Computed values

Ti₂CuAl₂ (space group I4mm, #107) by EAM (force field) → highest zone-centre vibration of the computed cell 292.5 cm⁻¹
LuIn2Al (space group P4/mmm) by HSE12s (remark: without LO-TO splitting) → top optical phonon 213 cm⁻¹
cadmium metastannate (CdSnO₃) (space group R3c, #161) by MACE-MPA-0 (machine-learned potential) → elastic constant C44 66.46 GPa, highest zone-centre vibration of the computed cell 665.0 cm⁻¹, Poisson's ratio (Hill average) 0.302, longitudinal speed of sound in a polycrystal 5.722 km/s, transverse speed of sound in a polycrystal 3.045 km/s, elastic Debye temperature 432.6 K [measured: CdSnO3 (perovskite structure, Pnma): longitudinal speed of sound = 6.33 km/s (polycrystal), transverse speed of sound = 3.38 km/s (polycrystal)]
NbTi₃Si₄ (space group Pmm2, #25) by HSEsol → calculated band gap 0.00 eV
HfTiSe4 (space group P2/m), at 1 GPa by r2SCAN+D3(BJ) → volume 22.9 Å³ per atom
PtRh (space group R3̄m, #166) by N12 → density of states within about 0.2 eV of the Fermi level 1.796 states/eV per atom, mean Fermi velocity 4.056 10⁵ m/s, Drude plasma energy (mean over directions) 8.474 eV, Drude plasma energy (in the basal plane) 8.277 eV, Drude plasma energy (along c) 8.856 eV, resistivity times mean free path, ρλ (mean over directions) 3.541 10⁻¹⁶ Ω m²
LaSiGe (space group P6/mmm, #191) by MACE-MPA-0 (machine-learned potential) (remark: without LO-TO splitting) → top optical phonon 251 cm⁻¹
In2GaAs2P (space group Cm) by DFT (PBEsol) → lowest optical phonon at the zone centre (negative if imaginary) 56.84 cm⁻¹, mean lattice thermal conductivity at 300 K 18.11 W/(m K), mean lattice thermal conductivity at 300 K with a single isotope of each element 18.18 W/(m K)
InGaAl₃N₅ (space group Imm2, #44) by DFT-LDA → energy of formation -1.22 eV per atom
WTa (space group Fd3̄m, #227), keeping the WMo lattice by r2SCAN meta-GGA (remark: doubtful) → mean Fermi velocity 7.374 10⁵ m/s
CuIn₄AlSe₈ (space group P4̄2m, #111) by DFT-LDA → energy of formation -0.54 eV per atom
ErPtP (space group F4̄3m, #216) by rVV10+U → calculated band gap 0.00 eV
Sb₂GeO₅ (space group Cmc2₁, #36) by DFT (PBEsol) → static permittivity 34.2
LiBeP (space group P63/mmc) by r2SCAN meta-GGA → energy of formation -0.65 eV per atom
TiTa₃ (space group P4/nmm, #129), keeping the TiV₃ lattice by DFT (PBEsol) → mean distance to the nearest neighbour 2.612 Å, mean distance from the Ta site to its first shell of neighbours 2.759 Å
TiNiPt₃ (space group Cm, #8) by EAM (force field) → bulk modulus 237 GPa
NbPtCu₄ (space group F4̄3m, #216), -1.6% (110) biaxial strain by DFT (PBEsol) → density of states within about 0.2 eV of the Fermi level 0.601 states/eV per atom, energy relative to the unstrained cell 7.562 meV/atom, mean in-plane stress, positive in tension -6.127 GPa
Be₂Zn₃SSe₄ (space group R3m, #160), pressurized to 2 GPa by HSE06 hybrid DFT → volume 19.5 Å³ per atom
Cu₂IrZn (space group P4/mmm, #123) by DFT (PBEsol) → lowest optical phonon at the zone centre (negative if imaginary) 139.8 cm⁻¹
Zn₄S₂SeTe (space group Cm, #8) by DFT (PBEsol) → lowest optical phonon at the zone centre (negative if imaginary) 47.08 cm⁻¹
BaTe (space group Pm-3m), -1.5% biaxial strain in the (001) plane by r2SCAN meta-GGA → calculated band gap 1.06 eV
Ga₃P₂As (space group I4̄m2, #119), -1% (001) biaxial strain by GFN1-xTB (tight binding) → lowest optical phonon at the zone centre (negative if imaginary) 69.57 cm⁻¹
Ba₃Bi₂ (space group P3̄m1, #164) by DD-RSH-CAM → calculated band gap 0.69 eV
Sn₂PbSi (space group P6̄m2, #187), -2% axial strain in the [0001] direction by r2SCAN+SOC → energy relative to the unstrained cell 3.125 meV/atom, uniaxial stress, positive in tension -1.695 GPa
InGa₃PSb₃ (space group Pmm2, #25) by r2SCAN meta-GGA → lattice constant a 4.280 Å, lattice constant b 4.283 Å, lattice constant c 12.21 Å, density 5.344 g/cm³, mean distance to the nearest neighbour 2.595 Å
Cs2Ni2CoS4 (space group Fmmm) by r2SCAN meta-GGA → volume 24.6 Å³ per atom
TaPd₆Al (space group P4/mmm, #123) by MACE-MPA-0 (machine-learned potential) (remark: without LO-TO splitting) → top optical phonon 230 cm⁻¹
PtCo₂Al (space group I4̄m2, #119) by MACE-MPA-0 (machine-learned potential) → energy of formation -0.39 eV per atom
TiSi2-type titanium digermanide, +1% (001) biaxial strain by HSE06 hybrid DFT → calculated band gap 0.00 eV [measured: unstrained TiGe2 (Fddd): band gap = 0 eV (metallic, no gap)]
vulcanite copper monotelluride, +1.5% (001) biaxial strain by rVV10 → volume 24.0 Å³ per atom [measured: unstrained CuTe (Pmmn): volume = 21.37 Å³/atom (diffraction)]
PbSi₅ (space group C2/m, #12), +1.2% (001) biaxial strain by HLE16 → calculated band gap 0.52 eV
rock-salt indium arsenide (space group Fm3̄m, #225), -3% axial strain in the [110] direction by optB88-vdW → lowest optical phonon at the zone centre (negative if imaginary) 101.7 cm⁻¹